Calculated properties

Crystal & Symmetry & System & Functional & Remark & Result & experiment \\
\hline
orthorhombic YFeO$_{3}$ & Pnma & - & LAK & - & calculated smallest direct gap 2.13 eV & band gap 2.58 eV \\
β-CdTeO$_{3}$ & Pnma & - & GGA-PBE & - & formation energy per atom -1.08 eV/atom & CdTeO3 (amorphous): formation enthalpy -618 kJ/mol \\
monoclinic Ba$_{6}$BiB$_{3}$S$_{12}$ & P2$_{1}$/c & - & r2SCAN+rVV10 & - & formation energy per atom -1.67 eV/atom & - \\
CsSmGeSe4 & P212121 & - & rVV10 & - & formation energy per atom -1.15 eV/atom & - \\
rock-salt KBr & Fm-3m & - & HSE & - & low-frequency dielectric constant 5.3 & static permittivity 4.9 (B1, 100 Hz to 10 GHz) \\
tetragonal TmAu$_{2}$ & I4/mmm & - & HSE & - & unit cell dimension a 3.672 Å; lattice parameter c 8.944 Å & a = 3.644, c = 8.896 Å (diffraction) \\
monoclinic Pt$_{5}$Se$_{4}$ & P2$_{1}$/c & - & optB86b-vdW & - & formation energy per atom -0.29 eV/atom & formation enthalpy -241.67 kJ/mol \\
orthorhombic TlPbI$_{3}$ & Cmcm & geometry optimized at the r²SCAN+rVV10 level & G0W0 from r2SCAN, plus r2SCAN's shift by spin-orbit coupling & - & calculated band gap E$_{g}$ 2.56 eV & band gap 2.23 eV (powder, 295 K, diffuse reflectance) \\
cubic GdN & Fm$\bar{3}$m & - & HSEsol & - & net magnetization 3.50 μB per atom & saturation moment per atom 3.5 μB \\
orthorhombic BaV$_{2}$O$_{6}$·H$_{2}$O & P2$_{1}$2$_{1}$2$_{1}$ & r2SCAN-optimized structure & r2SCAN0 & - & calculated smallest direct gap 5.81 eV & - \\
beta-Na2S2 & P63/mmc & - & LAK & - & formation energy per atom -1.04 eV/atom & formation enthalpy -398 kJ/mol (powder, 298.15 K, experimental value quoted from the National Bureau of Standards tables) \\
B20 PdGa & - & - & vdW-DF2 & - & volume per atom 17.5 Å³/atom & volume 14.68 Å³/atom (295 K, diffraction) \\
V5Si3 & I4/mcm & - & GGA-PBE & - & spin moment at the V site 0.00 μB & - \\
tetragonal BiOBr & P4/nmm & - & LDA & - & calculated smallest direct gap 2.24 eV & smallest direct gap 3.0 eV (293 K, optical absorption) \\
rhodochrosite (manganous carbonate) & - & - & MS2 & - & unit cell dimension a 4.768 Å; lattice parameter c 15.616 Å & a = 4.777, c = 15.66 Å (rhodochrosite, synthetic) \\
marcasite-type RuSb$_{2}$ & - & - & r2SCANh & - & formation energy per atom -0.37 eV/atom & formation enthalpy -50.39 kJ/mol (powder, high-temperature direct synthesis calorimetry) \\
KDP-type NH$_{6}$AsO$_{4}$ & - & - & GGA-PBEsol & of the electrons alone, at long wavelengths & refraction index 1.60; birefringence magnitude 0.0956 & refractive index 1.5296 (tetragonal, at 486 nm, along c) \\
siderite (FeCO3) & R-3c & - & BEEF-vdW & - & elastic stiffness constant C$_{33}$ 119 GPa; elastic stiffness constant C$_{44}$ 29.1 GPa; elastic stiffness constant C$_{66}$ 40.3 GPa & C33 125 GPa (by Brillouin spectroscopy), C44 41 GPa (by Brillouin spectroscopy), C66 59 GPa (give or take 3, by Brillouin spectroscopy) \\
CaGeO3 perovskite & Pnma & - & revPBE & - & volume per atom 11.0 Å³/atom & volume 10.32 Å³/atom (diffraction) \\
orthorhombic MgTe$_{2}$O$_{5}$ & Pbcn & - & HSE06+D3 & - & formation energy per atom -1.53 eV/atom & - \\
cubic Sn$_{2}$Ta$_{2}$O$_{7}$ & Fd$\bar{3}$m & - & HSE06, corrected for spin-orbit coupling & - & calculated band gap E$_{g}$ 2.30 eV & - \\
trigonal SrCd$_{2}$Sb$_{2}$ & P$\bar{3}$m1 & - & B3LYP & - & calculated smallest direct gap 0.76 eV & - \\
orthorhombic BaHgSe$_{2}$ & Pmc2$_{1}$ & - & revPBE & - & volume per atom 33.8 Å³/atom & volume 30.76 Å³/atom (153 K, diffraction) \\
K3YF6 & P21/c & - & RPBE & the highest polar mode's & zone-center TO phonon frequency 368 cm-1 & - \\
tetragonal Cs$_{5}$P$_{5}$Se$_{12}$ & P$\bar{4}$ & - & revPBE & - & formation energy per atom -0.60 eV/atom & - \\
chalcopyrite AgFeSe$_{2}$ & - & r2SCAN-optimized structure & mBJ & - & calculated smallest direct gap 1.08 eV & - \\
thorianite (ThO$_{2}$) & - & - & optB86b-vdW & - & unit cell dimension a 5.594 Å & a = 5.597 Å (cubic) \\
NdB4 & P4/mbm & - & vdW-DF3-opt2 & - & volume per atom 10.7 Å³/atom & volume 10.56 Å³/atom (diffraction) \\
sinoite (Si$_{2}$ON$_{2}$) & - & - & SCAN & - & volume per atom 11.8 Å³/atom & volume 11.81 Å³/atom (diffraction) \\
theta-CuAl$_{2}$ & I4/mcm & - & SCAN & - & unit cell dimension a 5.966 Å; lattice parameter c 4.802 Å & a = 6.063, c = 4.872 Å (CuAl2 type (tI12)) \\
CsTi3Bi5 & P6/mmm & - & PBE+D3 & - & formation energy per atom -0.30 eV/atom & - \\
antiferroelectric KCN & - & - & r2SCAN0 & - & isotropic modulus of rigidity 6.10 GPa; isotropic Young's modulus 16.4 GPa; aggregate Poisson's ratio 0.345 & - \\